DFT results

| Crystal | Symmetry | System | Functional | Remark | Result | observed |
|---|---|---|---|---|---|---|
| intermetallic MgIr$_{2}$Ga | P4/mmm | biaxially strained by +1.5% in the (100) plane, cell otherwise fixed | PET-OMAD-S (machine-learned potential) | - | E(ε) − E(0) 8.522 meV per atom; mean in-plane stress σ$_{∥}$ (positive = tensile) 6.255 GPa | - |
| intermetallic PtIr | Pmmn | - | HSEsol | - | DOS near E$_{F}$ (about ±0.2 eV) 0.712 states/eV per atom; ⟨v$_{F}$⟩ 6.088 10⁵ m/s | - |
| intermetallic ZrIn$_{2}$Al | I4/mmm | - | PET-OMat-S (machine-learned potential) | - | arithmetic mean of the Voigt and Reuss shear moduli 58.44 GPa; Hill Young's modulus E$_{H}$ 142.2 GPa; single-crystal elastic constant C11 149.7 GPa; single-crystal elastic constant C12 71.21 GPa; single-crystal elastic constant C13 37.06 GPa; single-crystal elastic constant C33 163.1 GPa | - |
| intermetallic Ba$_{6}$SrCa$_{2}$Zn$_{3}$ | Cmm2 | +3% isotropic strain within the (001) plane | hybrid DFT (HSE06) | - | volume per atom 47.8 Å³ per atom | - |
| tungsten ruthenium oxide (WRu$_{3}$O$_{8}$) | Immm | - | PET-OMat-S (machine-learned potential) | - | lowest zone-centre optic mode frequency (negative when imaginary) -80.84 cm⁻¹ | - |
| tungsten oxide (WO$_{2}$) | Fm$\bar{3}$m | - | PET-OMat-S (machine-learned potential) | - | volume per atom 10.7 Å³ per atom | WO2 (P21/c): volume = 11.09 Å³/atom (diffraction) |
| intermetallic BaCa$_{4}$Cd | P4/mmm | - | r²SCAN+D3(BJ)+SOC | - | DOS near E$_{F}$ (about ±0.2 eV) 1.053 states/eV per atom | - |
| mercury zinc sulfide (Hg$_{3}$Zn$_{4}$S$_{7}$) | I$\bar{4}$m2 | - | DFT-LDA | - | volume per atom 20.9 Å³ per atom | - |
| intermetallic Ni$_{5}$AuSn$_{6}$ | R$\bar{3}$ | -1.5% isotropic strain within the (0001) plane | vdW-DF-cx | - | DOS near E$_{F}$ (about ±0.4 eV) 0.481 states/eV per atom | - |
| calcium lead telluride (Ca$_{4}$PbTe$_{5}$) | I4/mmm | - | AM05 | - | calculated smallest valence-to-conduction band gap at the same k-point 1.314 eV | - |
| YNaSSe | Cmmm | - | DFT (PBEsol) | - | heat of formation -1.69 eV atom⁻¹ | - |
| BaLa2Cu | P4mm | on the lattice of BaLa2Ag | optPBE-vdW | - | calculated VBM–CBM gap 0.00 eV | - |
| NbVN | P4/nmm | - | DFT (PBEsol) | - | heat of formation -0.99 eV atom⁻¹ | - |
| LaYGa2 | P4/mmm | - | DFT (r2SCAN) | - | volume per atom 24.7 Å³ per atom | - |
| intermetallic SrPd$_{2}$In | P6$_{3}$/mmc | ε_[11$\bar{2}$0] = -1%, uniaxial | HSEsol | - | DOS near E$_{F}$ (about ±0.2 eV) 0.366 states/eV per atom; E(ε) − E(0) 1.021 meV per atom; axial stress under uniaxial loading (tensile positive) -1.322 GPa | - |
| delafossite PdCoO2 | R-3m | -1.2% biaxial strain in the (0001) plane | DFT (PBEsol) | without LO-TO splitting | highest optical phonon frequency at Γ 688 cm⁻¹ | unstrained PdCoO2 (delafossite, R-3m): highest zone-centre phonon = 730 cm⁻¹ (single crystal) |
| BAl$_{2}$N$_{3}$ | Imm2 | - | PET-OMAD-S (machine-learned potential) | - | volume per atom 8.9 Å³ per atom | - |
| zirconium scandium carbide (Zr$_{4}$Sc$_{2}$C$_{3}$) | C2/m | - | PET-OMat-S (machine-learned potential) | - | heat of formation -0.60 eV atom⁻¹ | - |
| intermetallic LaAu$_{2}$Sn$_{2}$ | I4/mmm | - | MS0 | - | DOS near E$_{F}$ (about ±0.2 eV) 0.322 states/eV per atom | - |
| intermetallic CuInAg | P2$_{1}$/m | lattice fixed to that of CuInSn | DFT-LDA | - | DOS near E$_{F}$ (about ±0.2 eV) 0.347 states/eV per atom | - |
| niobium germanide (NbGe$_{2}$) | I4/mmm | - | PET-OMat-S (machine-learned potential) | - | heat of formation -0.27 eV atom⁻¹ | NbGe2 (hexagonal, P6222): formation enthalpy = -87.1 kJ/mol (298 K, derived from disproportionation temperature and thermodynamic data) |
| Ti$_{4}$CAs$_{2}$N | P$\bar{3}$m1 | - | PET-OMAD-S (machine-learned potential) | - | volume per atom 12.7 Å³ per atom | - |
| zirconium molybdenum nitride (ZrMoN) | P4/nmm | - | DFT (PBEsol) | - | single-crystal elastic constant C33 480.1 GPa; single-crystal elastic constant C44 114.5 GPa; Poisson's ratio (Voigt–Reuss–Hill average) 0.268; aggregate compressional wave velocity V$_{P}$ 7.338 km s⁻¹; S-wave velocity of the polycrystalline material 4.130 km s⁻¹; elastic-constant Debye temperature T$_{D}$ 579.2 K | - |
| rock-salt CaO | Fm-3m | - | DFT (PBEsol) | without LO-TO splitting | highest optical phonon frequency at Γ 273 cm⁻¹ | highest zone-centre phonon = 295 cm⁻¹ (infrared dielectric response) |
| intermetallic Pt$_{2}$NiAl$_{3}$ | R3m | +0.5% isotropic strain within the (11$\bar{2}$0) plane | SevenNet-l3i5 (machine-learned potential) | - | E(ε) − E(0) 0.065 meV per atom; mean in-plane stress σ$_{∥}$ (positive = tensile) 0.107 GPa | - |
| ordered CaAuAgSi$_{0.5}$Ge$_{1.5}$ | C2 | - | DFT (r2SCAN) | - | calculated VBM–CBM gap 0.00 eV | - |
| intermetallic Pd$_{3}$AuSn$_{2}$ | P$\bar{3}$m1 | - | AM05 | - | DOS near E$_{F}$ (about ±0.2 eV) 0.365 states/eV per atom | - |
| GaAl$_{2}$PAs$_{2}$ | I$\bar{4}$m2 | - | DFT (PBEsol) | - | lattice parameter a 3.967 Å; lattice parameter c 16.77 Å; ρ 3.831 g/cm³; average nearest-neighbor distance 2.417 Å | - |
| ordered In$_{0.5}$Al$_{0.25}$Ga$_{0.25}$Te | P1 | - | DFT-LDA | without LO-TO splitting | highest optical phonon frequency at Γ 313 cm⁻¹ | - |
| intermetallic NbVAu$_{2}$Al$_{2}$ | C2/m | - | hybrid DFT (HSE06) | - | calculated VBM–CBM gap 0.00 eV | - |
| In$_{5}$NP$_{3}$As | Imm2 | ε_[100] = -3%, uniaxial | hybrid DFT (HSE06) | - | calculated VBM–CBM gap 0.31 eV | - |
| ordered AuHgScTe$_{0.5}$S$_{2.5}$ | P1 | - | hybrid DFT (HSE06) | - | calculated smallest valence-to-conduction band gap at the same k-point 2.554 eV | - |